First-principles data

Task: estimate the PBE result for IrWO₆ (P4/mmm, #123) ((100)-plane biaxial strain: +1%, cell clamped out of plane).
Answer: DOS near EF (about ±0.2 eV) 0.418 states/eV per atom, strain energy 3.994 meV/atom and half-trace of the in-plane stress tensor (compression negative) 4.832 GPa

Q: What does r2SCAN give for SnCd3Zn4O8 (Cm) (remark: doubtful: it includes the strain energy of another functional's geometry)?
A: The enthalpy of formation is -1.37 eV atom⁻¹.

Q: What does SevenNet-l3i5 (machine-learned potential) give for Zn2InAl3O8 (Cm)?
A: The enthalpy of formation is -2.26 eV atom⁻¹.

Q: What does PBEsol give for Al₂ScN₃ (P3m1, #156)?
A: The lowest zone-center optical phonon frequency (negative if imaginary) is 118.1 cm^-1.

Q: What does PBE give for ordered Y₂Hf₀.₅Zr₀.₅O₅ (Amm2, #38) (+2.25% (100) biaxial strain)?
A: The maximum first-shell bond length around yttrium is 2.450 Å and the strain along the (100) plane normal is -1.422 %.

Q: What does PBEsol give for ordered Hf₀.₂Ti₀.₈N (R3̄m, #166)?
A: The V/N is 9.7 Å³/atom.

Q: What does PBEsol give for Ca₅As₃H (P6₃/mcm, #193) (-2% (0001) biaxial strain)?
A: The a-axis lattice constant is 8.224 Å, the c-axis lattice parameter is 6.626 Å, the volumetric mass density is 3.647 g cm⁻³, the mean nearest-neighbour distance is 2.779 Å, the distance from calcium to the closest atom in its first coordination shell is 2.615 Å and the maximum first-shell bond length around calcium is 3.570 Å.

Q: What does LDA give for InGaAl2N4 (P-42m) (+1.5% biaxial strain in the (100) plane)?
A: The electron effective mass m* is 0.22 m_0.

Task: estimate the PBE result for Bi₂MnSe₄ (C2/m, #12) (-1% (001) biaxial strain).
Answer: maximum spin magnetic moment on a single atom 4.673 μB
When unstrained Bi2MnSe4 (C2/m) is measured, the ordered moment is 3.45 μB (single crystal, for Mn, 4.2 K, single-crystal neutron diffraction).

Q: What does MEAM (force field) give for Ni₂Pd (P6₃/mmc, #194) (at 5 gigapascals)?
A: The V/N is 12.4 Å³/atom.

Q: What does PBEsol give for wurtzite CdO (+1% (112̄0) biaxial strain)?
A: The strain along the (112̄0) plane normal is -1.429 %.

Q: What does B3LYP give for ordered Cd₀.₄Zn₀.₆S₀.₆Se₀.₄ (R3m, #160)?
A: The computed Eg (direct) is 2.159 eV.

Task: estimate the HSE06 result for an atomically thin sheet of ZrSe₂.
Answer: electron affinity 4.94 eV

Q: What does SevenNet-0 (machine-learned potential) give for Pb₄SnInLa₄ (P4/m, #83) (remark: without LO-TO splitting)?
A: The top zone-centre optical mode is 110 cm^-1.

Task: estimate the r2SCAN result for an atomically thin sheet of In₃BiSe₃Te₃.
Answer: enthalpy of formation -0.45 eV atom⁻¹

Task: estimate the PET-OMat-S (machine-learned potential) result for CeY (R-3m).
Answer: elastic constant C44 20.88 GPa, VRH Poisson's ratio 0.222, polycrystalline P-wave velocity 3.196 km s⁻¹, polycrystalline transverse sound velocity 1.910 km s⁻¹ and Debye temperature from elastic wave velocities 200.4 K

Task: estimate the PBEsol result for MnTi2O4 (Fd-3m) (+1% uniaxial strain along [001]).
Answer: V/N 10.9 Å³/atom

Task: estimate the r2SCAN result for TiZrHfN₃ (P3m1, #156) (+1.6% (0001) biaxial strain).
Answer: strain along the (0001) plane normal -1.188 %

Task: estimate the WC result for Al₂ZnO₄ spinel (Fd3̄m, #227).
Answer: computed Eg 3.90 eV

Q: What does PET-OMat-S (machine-learned potential) give for Si2GeO6 (C222) (-1.6% biaxial strain in the (001) plane)?
A: The V/N is 14.7 Å³/atom.

Task: estimate the PET-OMAD-S (machine-learned potential) result for AlSc₈BN₁₀ (R3̄m, #166).
Answer: V/N 10.3 Å³/atom

Q: What does PBEsol give for AuCa₆SiN₂ (Fm3̄m, #225) (lattice fixed to that of Ca₆SiGeN₂)?
A: The computed Eg is 0.00 eV.

Q: What does LDA give for ordered In₀.₈Ga₀.₂P (Cm, #8) (-3% (010) biaxial strain)?
A: The a-axis lattice constant is 13.06 Å, the b-axis lattice constant is 4.154 Å, the c-axis lattice parameter is 9.656 Å, the volumetric mass density is 4.976 g cm⁻³, the mean nearest-neighbour distance is 2.417 Å and the distance from indium to the closest atom in its first coordination shell is 2.476 Å.

Q: What does r2SCAN give for CdCoVO4 (Pmmn)?
A: The magnetization M is 0.57 Bohr magnetons per atom.